Computed values

compound & space group & system & functional & remark & result & expt. \\
\hline
PbZnTe2 & R-3m & - & PBE & - & formation energy -0.26 eV per atom & - \\
WMo3Se2Te6 & P3m1 & - & rev-vdW-DF2 & - & lattice constant a 3.476 Å; lattice constant c 27.60 Å; density 8.021 g/cm³; mean distance to the nearest neighbour 2.673 Å; shortest distance from Te to its first shell of neighbours 2.720 Å; longest distance from Te to its first shell of neighbours 2.731 Å & - \\
tetragonal Ti$_2$NbSr$_3$O$_9$ & P4/mmm & -4.5% (001) biaxial strain & RPBE & doubtful & density of states within about 0.4 eV of the Fermi level 0.175 states/eV per atom & - \\
monoclinic Al$_2$Ga$_4$PAs$_5$ & Cm & - & GFN1-xTB (tight binding) & without LO-TO splitting & highest zone-center phonon frequency 388 cm⁻¹ & - \\
tetragonal NbPb$_2$ScO$_6$ & P4/mmm & - & MACE-MPA-0 (machine-learned potential) & - & lowest optical phonon at the zone centre (negative if imaginary) -208.9 cm⁻¹ & - \\
VTi2MoSi8 & P4/mmm & - & r²SCAN & - & density of states within about 0.4 eV of the Fermi level 0.385 states/eV per atom & - \\
Ruddlesden–Popper Ru$_2$Sr$_3$O$_7$ & I4/mmm & - & PBEsol & - & net magnetic moment 0.29 μB per atom & - \\
orthorhombic Hf$_2$SnSiO$_8$ & Immm & in the SnGe$_2$SiO$_8$ lattice & PBEsol & - & calculated smallest direct gap 2.479 eV & - \\
orthorhombic AlTa & Cmmm & - & r²SCAN & - & density 10.40 g/cm³; mean distance to the nearest neighbour 2.785 Å; lattice constant a 4.052 Å; lattice constant b 12.86 Å; lattice constant c 3.820 Å & - \\
Cu & - & - & PET-OMat-S (machine-learned potential) & - & volume 11.8 Å³ per atom & volume = 11.81 Å³/atom (diffraction) \\
monoclinic AlIn$_3$N$_3$P & Pm & - & PBEsol & - & volume 16.1 Å³ per atom & - \\
cubic ZrHfSr$_2$O$_6$ & Fm$\bar{3}$m & 15 GPa & r2SCANh & - & calculated smallest direct gap 5.120 eV & - \\
triclinic Co$_2$Rb$_3$CsO$_4$ & P$\bar{1}$ & - & PBE+U & - & net magnetic moment 0.00 μB per atom & - \\
trigonal Zn$_2$SnSeTe$_2$ & P$\bar{3}$m1 & - & r²SCAN & - & formation energy -0.29 eV per atom & - \\
Ni3Ga & Fm-3m & - & r²SCAN & - & volume 11.1 Å³ per atom & - \\
InScO3 & R3c & - & SevenNet-0 (machine-learned potential) & - & bulk modulus 158 GPa & - \\
Al4SnO8 & C2/m & - & PBEsol & - & lowest optical phonon at the zone centre (negative if imaginary) 140.0 cm⁻¹ & - \\
HfZrS4 & - & sheet, +1.2% uniaxial strain along a shortest lattice vector & LDA & - & electron affinity 5.50 eV & - \\
orthorhombic SnGe & Imm2 & +3.6% strain applied along the [010] axis & PBE & - & calculated band gap 0.00 eV & - \\
trigonal Be$_3$HgS$_3$Se & P3m1 & - & PBEsol & - & hole mass (harmonic mean over directions) 0.608 m_e; shear modulus (Hill average) 41.68 GPa; Young's modulus (Hill average) 106.2 GPa; elastic constant C11 125.1 GPa; elastic constant C12 47.36 GPa & - \\
trigonal Al$_{10}$MoW & P312 & 8 GPa & PET-OMat-S (machine-learned potential) & - & volume 14.7 Å³ per atom & - \\
cubic SnNiAg$_2$ & Fm$\bar{3}$m & - & PBEsol & - & formation energy 0.14 eV per atom & - \\
Mg2GeSiN4 & Pc & - & PET-OMat-S (machine-learned potential) & - & formation energy -0.93 eV per atom & - \\
rhombohedral MoTiN & R3m & - & r²SCAN & doubtful: it includes the strain energy of another functional's geometry & formation energy -0.88 eV per atom & - \\